DFT results

formula  symmetry  case  functional  remark  elastic Debye temperature [K]  observed
Al2Sc2YN5  R-3m  -  PBEsol  -  800.2  -
ZnCd2MgSe4  R3m  -  PBEsol  -  209.1  -
Fe3Ge  Pm-3m  -  PBEsol  -  436.4  -
Zn2MgSeTe2  P3m1  -  PBE  -  217.2  -
TiPbLa2O6  R-3  -  PBE+U  -  332.5  -
Al5P4As  Imm2  -  GFN1-xTB (tight binding)  -  448.5  -
In3AlP4  Pmm2  on the lattice of In3AlAs4  PBEsol  -  322.9  -
InAlSb2  P3m1  -  PBEsol  -  229.1  -
full-Heusler GaMnCo2  -  -  r2SCAN  -  499.8  Debye temperature 360 K (L21 full Heusler, single crystal, calorimetric, specific heat)
RbBF4  Cmcm  -  PBEsol  -  184.7  -
TiO2  C2/c  -  PBEsol  -  241.5  TiO2 (phase not stated): Debye temperature 782 K
Ga3InN4  Cm  -  MACE-MPA-0 (machine-learned potential)  -  520.8  -
YLaSi2O7  C2  -  PBEsol  -  450.5  -
AlN  Fm-3m  -  PET-OMAD-S+D3(BJ) (machine-learned potential)  -  1223  AlN (wurtzite, P63mc): Debye temperature 962 K (for T < 300 K)
PtSb  P63/mmc  on the lattice of PtBi  PBE  -  163.0  -
Hf2N2O  Cmc2_1  -  PBEsol  -  221.3  -
δ′-NbN  -  initialized in the P63/mmc phase  r2SCAN  -  764.8  NbN (hexagonal epsilon-NbN, P63/mmc): Debye temperature 738 K (ceramic, 300 K, from elastic constants, ultrasonic interferometry)
seifertite (SiO2)  Pbcn  -  PBEsol  -  1195  SiO2 (quartz, P3121): Debye temperature 570 K (298 K, from elastic constants, from room-temperature elastic constants)
CuMnO2  P4/mmm  -  CHGNet 0.3.0 (machine-learned potential)  -  383.9  -
AlGa2AsSb2  Imm2  -  PET-MAD-S 1.6 (machine-learned potential)  -  284.9  -
AlIn3N4  P3m1  -  PBEsol  -  430.9  -
YAlO3  P3m1  -  LDA  -  381.8  -
Al2CS  P3m1  -  PBEsol  -  628.0  -
ZrSi4C5  I-4  -  PBEsol  -  746.9  -
Al4P3N  Amm2  -  GFN1-xTB (tight binding)  -  474.2  -
Ga2In3Sb5  Cm  -  PET-MAD-S 1.6+D3(BJ) (machine-learned potential)  -  213.8  -
In3P2As  I-4m2  -  LDA  -  281.3  -
Ga4AlPAs4  Cm  -  SevenNet-l3i5+D3(BJ) (machine-learned potential)  -  300.0  -
Al2AsSb  Pmm2  -  SevenNet-0+D3(BJ) (machine-learned potential)  -  261.8  -
open-framework Si (Si24)  Cmcm  -  Tersoff (force field)  -  491.8  Si (diamond type, Fd-3m): Debye temperature 625 K
rock-salt InN  -  -  PBE  -  478.5  InN (wurtzite, P63mc): Debye temperature 660 K (calorimetric, calorimetry)
AlGaIn2Sb4  Pm  -  PBEsol  doubtful  216.2  -